Calculated properties

Ir<sub>5</sub>Pt [Cmmm]; BLYP; density of electronic states g(E) within roughly 0.2 eV on either side of the Fermi level 1.039 states/eV per atom
SnSi<sub>3</sub>CGe<sub>3</sub> [Pmm2]; DFT-LDA; average volume per atom 19 Å³ per atom
CdAlF<sub>6</sub> [R-3]; PET-MAD-S 1.6 (machine-learned potential); average volume per atom 13 Å³ per atom
Sr<sub>2</sub>CaRuS<sub>6</sub> [I4/m]; hybrid DFT (HSE06) (remark: without LO-TO splitting); highest phonon wavenumber at q = 0 (without LO–TO splitting) 455 cm^-1
silicon ditelluride [Ibam], under 6 GPa pressure; DFT-LDA; density of electronic states g(E) within roughly 0.2 eV on either side of the Fermi level 0.224 states/eV per atom
Ba2Sr3LaCa6 [I4mm]; DFT (r2SCAN); ΔH<sub>f</sub> 0.1 eV atom⁻¹
TaNO [C2/m]; DFT (r2SCAN) (remark: without LO-TO splitting); highest phonon wavenumber at q = 0 (without LO–TO splitting) 966 cm^-1; vs measured: TaNO (P21/c): highest zone-centre phonon 835 cm⁻¹ (powder, Raman at ambient conditions)
Sb2S2Se [R-3m], -0.75% biaxial strain in the (0001) plane; PET-MAD-S 1.6+D3(BJ) (machine-learned potential); frequency of the lowest Γ-point optical mode (negative values denote imaginary frequencies) 56.06 cm^-1
CdZn5O6 [P31m]; DFT (PBEsol); average volume per atom 12 Å³ per atom
Cd2Ge2As3P [C2]; DFT (PBEsol); ΔH<sub>f</sub> -0.1 eV atom⁻¹
La<sub>2</sub>Pd<sub>2</sub>Sn [Immm]; DFT (PBEsol); bulk modulus B 87 GPa
Zn<sub>3</sub>PtSn<sub>8</sub> [Pm-3m]; SevenNet-l3i5 (machine-learned potential); average volume per atom 25 Å³ per atom
YWN<sub>3</sub> [R3c]; DFT (PBEsol); frequency of the lowest Γ-point optical mode (negative values denote imaginary frequencies) 120.8 cm^-1; direction-averaged optical dielectric constant 13.23; direction-averaged n(0) 3.637
K2NiF4-type C2S [I4/mmm], +1.6% axial strain in the [110] direction; DFT (r2SCAN); computed energy gap 4.9 eV
LaCuAl<sub>3</sub> [I4mm]; DFT (r2SCAN); average volume per atom 20 Å³ per atom
ordered LaAs<sub>0.5</sub>Sb<sub>0.5</sub> [P4/mmm]; DFT (r2SCAN) (remark: without LO-TO splitting); highest phonon wavenumber at q = 0 (without LO–TO splitting) 151 cm^-1